DFT results

DFT-PBEsol predicts that V(Ba)⁰ (site 2 of 2) in ZrHf₂Ba₃O₉ (space group P3̄m1, #164) (calculated in a cell of 45 atoms) has a calculated largest gap near EF of 3.579 eV and a calculated gap between the highest occupied and lowest unoccupied levels of 0.000 eV. TASK gives Oᵢ⁰ in Mo₃WSe₆Te₂ (space group Imm2, #44) (calculated in a cell of 24 atoms) a calculated largest gap near EF of 0.847 eV and a calculated gap between the highest occupied and lowest unoccupied levels of 0.847 eV. hybrid DFT (HSE06) predicts that Ga(Sn) (site 1 of 2) in Sn₂GeSi₁₁ (space group Cm, #8) (1/6 substitution) has a calculated largest gap near EF of 0.399 eV and a calculated gap between the highest occupied and lowest unoccupied levels of 0.000 eV. HSE06+D3(BJ) predicts that a neutral S interstitial in AsS (space group P212121) (32-atom cell) has a calculated largest gap near EF of 2.114 eV and a calculated gap between the highest occupied and lowest unoccupied levels of 2.114 eV. In the lab, undoped AsS (P21/c) shows a band gap of 2.4 eV (single crystal, photoconductivity threshold). DFT (LDA) gives Zr(Sc) in InScGe₂O₇ (space group C2, #5) (1/4 substitution) a calculated largest gap near EF of 2.742 eV and a calculated gap between the highest occupied and lowest unoccupied levels of 0.000 eV. DFT (LDA) gives La2PoH4 (space group R-3m) a calculated largest gap near EF of 1.421 eV and a calculated gap between the highest occupied and lowest unoccupied levels of 1.421 eV. HISS+SOC predicts that Sn₃HfS₇Se (space group R3m, #160) has a calculated largest gap near EF of 1.735 eV and a calculated gap between the highest occupied and lowest unoccupied levels of 1.735 eV. DFT-PBEsol gives As substituting for Se in BaYAgS2Se (space group Cmcm) (1 in 6) a calculated largest gap near EF of 1.097 eV and a calculated gap between the highest occupied and lowest unoccupied levels of 0.000 eV. hybrid DFT (HSE06) gives Mo₃S₅Se (space group P3m1, #156) a calculated largest gap near EF of 1.079 eV and a calculated gap between the highest occupied and lowest unoccupied levels of 1.079 eV. MVS gives Zr(Y) (site 1 of 2) in LuY₂LaO₆ (space group R3, #146) (1/6 substitution) a calculated largest gap near EF of 4.706 eV and a calculated gap between the highest occupied and lowest unoccupied levels of 0.000 eV. PBE0 predicts that Zn(Cd)⁰ in Zn₂CdMgO₄ (space group I4̄, #82) (calculated in a cell of 32 atoms) has a calculated largest gap near EF of 3.244 eV and a calculated gap between the highest occupied and lowest unoccupied levels of 3.244 eV. hybrid DFT (HSE06) predicts that Acᵢ⁰ in CuAcTeO₆ (space group P312, #149) (calculated in a cell of 27 atoms) (remark: doubtful: two programs disagree under PBEsol) has a calculated largest gap near EF of 3.725 eV, a calculated gap between the highest occupied and lowest unoccupied levels of 3.725 eV and a total magnetization of the cell of 3 μB. evGW@r2SCAN predicts that Te(Se) in magnesium indium selenide (space group I4̄, #82) (1/20 substitution) has a calculated largest gap near EF of 2.669 eV and a calculated gap between the highest occupied and lowest unoccupied levels of 2.669 eV. HSEsol gives a free-standing 2D crystal of Ge₂O₃ a calculated largest gap near EF of 4.982 eV and a calculated gap between the highest occupied and lowest unoccupied levels of 4.982 eV. hybrid DFT (HSE06) predicts that La(Ca) (8-fold site) in Ca₃C₃Cl₂ (space group Cmcm, #63) (1/12 substitution) has a calculated largest gap near EF of 1.552 eV and a calculated gap between the highest occupied and lowest unoccupied levels of 0.000 eV. revM06 gives calcium metavanadate (space group C2/m, #12) a calculated largest gap near EF of 6.708 eV and a calculated gap between the highest occupied and lowest unoccupied levels of 6.708 eV. HSEsol gives a free-standing 2D crystal of yttrium triiodide a calculated largest gap near EF of 4.080 eV and a calculated gap between the highest occupied and lowest unoccupied levels of 4.080 eV. hybrid DFT (HSE06) gives Cr substituting for V in CaV2O5 (space group Pmmn) (1 in 8) (remark: not the ground state; doubtful) a calculated largest gap near EF of 2.183 eV. GW (G0W0 from HSE06) predicts that F(N) in SiN₂ (space group Pa3̄, #205) (1/16 substitution) has a calculated largest gap near EF of 6.276 eV and a calculated gap between the highest occupied and lowest unoccupied levels of 6.276 eV. DD-r2SCANH predicts that Si(Ge) in perovskite-type cadmium metagermanate (1/8 substitution) has a calculated largest gap near EF of 3.984 eV and a calculated gap between the highest occupied and lowest unoccupied levels of 3.984 eV. SOGGA11-X predicts that Cd5Zn3S7Te (space group Cm) has a calculated largest gap near EF of 3.751 eV and a calculated gap between the highest occupied and lowest unoccupied levels of 3.751 eV. GW (G0W0 from r2SCAN) predicts that F(O) in RuLa₂SrO₆ (space group R3̄, #148) (1/24 substitution) (remark: doubtful) has a calculated largest gap near EF of 1.187 eV. hybrid DFT (HSE06) gives Te substituting for As in Ba2Ca2As2O (space group I4/mmm) (1 in 10) a calculated largest gap near EF of 1.090 eV and a calculated gap between the highest occupied and lowest unoccupied levels of 0.000 eV. DFT-PBEsol gives Na substituting for Li in LiLaC2N4 (space group P21/m) (1 in 4) a calculated largest gap near EF of 3.109 eV and a calculated gap between the highest occupied and lowest unoccupied levels of 3.109 eV.